DFT results

| Crystal | Space group | System | experimental value | Method | Volume [Å^3/atom] |
|---|---|---|---|---|---|
| AlIn₂ | P2₁/m, No. 11 | - | - | r2SCAN | 23.1 |
| Be₂As₂O₇ | P1̄, No. 2 | - | - | r2SCAN | 8.7 |
| TbH₃ (terbium trihydride) | Pmma, No. 51 | - | - | r2SCAN | 8.8 |
| Pd₇Li | Fm3̄m, No. 225 | - | - | r2SCAN | 14.6 |
| SbO₂F | P2₁/c, No. 14 | - | - | r2SCAN | 12.5 |
| Hf4NiB | P21/m | - | - | r2SCAN | 17.5 |
| P₃N₅ (triphosphorus pentanitride) | Cmc2₁, No. 36 | non-spin-polarized | P3N5 (Imm2): volume = 9.25 Å³/atom (diffraction) | r²SCAN+rVV10 | 10.8 |
| RuCrLaSrO₆ | P2, No. 3 | - | - | r2SCAN | 11.9 |
| MgAgLaSe₃ | Pnma, No. 62 | - | - | r²SCAN+rVV10 | 24.1 |
| Sr₅C₂Te | Cm, No. 8 | - | - | r2SCAN | 38.2 |
| TaAl₂ZnS₆ | P3m1, No. 156 | - | - | r²SCAN+rVV10 | 19.4 |
| MgLi₂O₂ | Ibca, No. 73 | non-spin-polarized | - | r²SCAN+U | 10.0 |
| ZnK₂Sb₂Te₅ | Pnma, No. 62 | - | - | HSEsol | 33.8 |
| YSi₅ | R3̄m, No. 166 | - | - | r2SCAN | 20.2 |
| AgO | C2/m | - | AgO (C2/c): volume = 13.33 Å³/atom (diffraction) | r2SCAN | 13.3 |
| ZnBe3Mo4N8 | Cm | - | - | PBEsol | 9.1 |
| VAlBeO₄ | Pnma, No. 62 | - | - | r²SCAN+U | 8.8 |
| Lu3B5O12 | Pmna | - | - | r2SCAN | 9.1 |
| ReYNSeF₂ | C2/m, No. 12 | - | - | r²SCAN+rVV10 | 16.7 |
| Co₃Ta | Pmma, No. 51 | non-spin-polarized | Co3Ta (Pm-3m): volume = 12.36 Å³/atom (diffraction) | r2SCAN | 11.8 |
| ZrSi₂S₆ | P2₁/c, No. 14 | - | - | r²SCAN+rVV10 | 23.0 |
| Ti₂BeO₄ | P2₁/c, No. 14 | - | - | r²SCAN+U | 9.9 |
| Zn₅PdCo₄ | P2₁, No. 4 | - | - | r2SCAN | 12.6 |
| WCrCoCaSe₆ | P3̄1c, No. 163 | - | - | r2SCAN | 23.7 |